First-principles data

With DFT-HSE06, we obtain for monoclinic LaBiO2Se (No. 11) (-1.5% uniaxial strain along [001]) a computed minimum direct band gap of 3.445 eV.
With DFT-r2SCAN, we obtain for Zr2N2Se (P63/mmc) (at 12 GPa) a computed minimum direct band gap of 1.913 eV.
Calculations on rhombohedral KCd2BO3BrCl (No. 146) with DFT-HSE06 yield a computed minimum direct band gap of 4.719 eV.
Calculations on orthorhombic NbO2F (niobium dioxyfluoride) (No. 74) with DFT-HSE06 yield a computed minimum direct band gap of 3.427 eV. Measurements on NbO2F (alloy, Pm-3m) find a band gap of 3.2 eV.
Calculations on orthorhombic Ga2TaAsO8 (No. 65) (-3.6% biaxial strain in the (010) plane) with DSH+SOC yield a computed minimum direct band gap of 4.909 eV.
Calculations on tetragonal Cs2SrF4 (No. 139) (-1% biaxial strain in the (001) plane) with r2SCAN+rVV10+SOC yield a computed minimum direct band gap of 6.549 eV.
With B1WC, we obtain for orthorhombic LuOF (lutetium oxyfluoride) (No. 62) (on the lattice of ScOF) a computed minimum direct band gap of 7.351 eV.
Calculations on tetragonal Cd2GeTe4 (No. 82) (on the lattice of Hg2GeTe4) with HSEsol yield a computed minimum direct band gap of 1.287 eV.
With DFT-HSE06, we obtain for Pb3CdSTe3 (R3m) a computed minimum direct band gap of 1.151 eV.
Calculations on CaF2 (Fm-3m) with DD-r2SCANH yield a computed minimum direct band gap of 13.03 eV. In the lab, it shows a smallest direct gap of 12.1 eV (far-UV reflectance).
With HSEsol, we obtain for rhombohedral Rb2ZrCl6 (rubidium hexachlorozirconate) (No. 148) (+3.6% biaxial strain in the (11-20) plane) (remark: doubtful: the cells may differ in a second way, such as a distortion that only some of them made, so their differences needn't come from the stated change) a computed minimum direct band gap of 4.856 eV.
With DFT-PBEsol, we obtain for orthorhombic SnSi3O8 (No. 65) a computed minimum direct band gap of 3.363 eV.
With DFT (LDA), we obtain for AlSb (aluminum antimonide) (-3.6% biaxial strain in the (001) plane) a computed minimum direct band gap of 1.390 eV. Experimentally, unstrained AlSb (F-43m) has a smallest direct gap of 2.2 eV.
Calculations on montroydite (HgO) (Pnma) (-2% biaxial strain in the (001) plane) with r2SCAN+D3(BJ) yield a computed minimum direct band gap of 1.968 eV.
Calculations on CaO2 (Cmcm) (+3% biaxial strain in the (001) plane) with DFT-HSE06 yield a computed minimum direct band gap of 4.849 eV, a strain energy Es of 9.713 meV per atom and a half-trace of the in-plane stress tensor (compression negative) of 3.607 GPa.
With HISS+SOC, we obtain for orthorhombic InB4N5 (No. 44) a computed minimum direct band gap of 4.251 eV.